| compound | case | functional | remark | volume [Å³ per atom] | experimental value |
|---|---|---|---|---|---|
| tetragonal perovskite barium titanate | (001)-plane biaxial strain: -3.6% | rigid-ion Morse (force field) | doubtful: it relaxed to a cell whose proportions differ from the given one's by over 8% | 12.5 | unstrained BaTiO3 (P4mm): volume 12.85 Å³/atom (diffraction) |